Computed values

FeCo₂Ni₂ (space group I4mm), Ru(Co) (next to 8 Co and 4 Fe), 1 out of 18
functional: PBEsol
density of states within about 0.4 eV of the Fermi level: 1.208 states/eV per atom
spin polarisation near the Fermi level: -33.45 %
net spin moment of the cell: 59.14 μB
largest spin moment on one atom: 2.523 μB

TiPtAu (space group I4mm)
functional: PBEsol
energy of formation: -0.74 eV per atom

Fe₇InN₂ (space group Fm-3m)
functional: HSE06
calculated band gap: 0.00 eV

Pd₂Au₃Sn₂ (space group C2/m), (001) surface, 7.7 Å thick film
functional: vdW-DF3-opt2
density of states within about 0.2 eV of the Fermi level: 0.407 states/eV per atom

La₃Ru₂Sn₇ (space group P2/m), Sb(Sn) (site 3 of 4), 1 out of 14
functional: r²SCAN
substitution energy: -0.29 eV

Zr8Ir3Rh3Co2 (space group Cm)
functional: HSE06
remark: doubtful: it includes the strain energy of another functional's geometry
energy of formation: -0.78 eV per atom

AgCd2GaSe4 (space group I-42m), (100) surface, 12.0 Å film
functional: PBEsol
calculated smallest direct gap: 1.051 eV
experimental value: bulk AgCd2GaSe4 (Pmn21): band gap 1.7 eV (293 K, optical absorption edge)

K₂MnI₅ (space group I4mm), (100) surface, 8.3 Å thick film
functional: HSE06
calculated band gap: 0.94 eV

Sr₂Mg₆Sn₃ (space group P31m), Sn(Mg)× (10-fold site), 33-atom cell, μ_i = μ_i(pure element)
functional: r²SCAN
defect formation energy: -0.40 eV

Ca₃Ag₃As₂Sb (space group P-62m), (10-10) surface, 18.7 Å thick film
functional: r²SCAN
mean distance to the nearest neighbour: 2.823 Å
distance between the film's outermost nuclei: 17.87 Å
shortest distance between two atoms: 2.604 Å

Y₅Bi₄S (space group I4/m), (001) surface, 9.2 Å thick film
functional: PBEsol
surface energy: 0.54 J/m²

LaCu2GaSn (space group P4/nmm), (100) surface, 6.6 Å film
functional: HSE06
calculated band gap: 0.00 eV

Ti7BiGa4N4 (space group Cm), close pair
functional: r²SCAN
shortest distance between the two Bi atoms: 3.408 Å

Ta₈Ir (space group I4/mmm)
functional: HSE12s
calculated band gap: 0.00 eV

VPt₃S₃Se₅ (space group Cm), free-standing 2D crystal, thickness of 2 layers
functional: r²SCAN
largest spin moment on one atom: 1.273 μB

TaCo₄Al₃ (space group I4/mmm), (100) surface, 6.1 Å thick film
functional: HSE12
calculated band gap: 0.00 eV